DFT results

Within GLLB-SC, AlSb (F-43m) is found to have a calculated band gap of 2.03 eV. In experiments on it, the band gap is 1.6 eV (zincblende, 0 K). Within Vashishta (force field), zinc-blende SiC (+4.5% uniaxial deformation along [111]) is found to have a volume of 10.6 Å³/atom. Experiment gives unstrained SiC (F-43m) a volume of 10.35 Å³/atom (diffraction).